C12H8Br2S (Pc): theory against experiment

### Volume
| source | value | notes |
|---|---|---|
| r²SCAN+rVV10 | 12.04 Å³/atom | calculated |
| lab | 12.43 Å³/atom | 100 K, diffraction |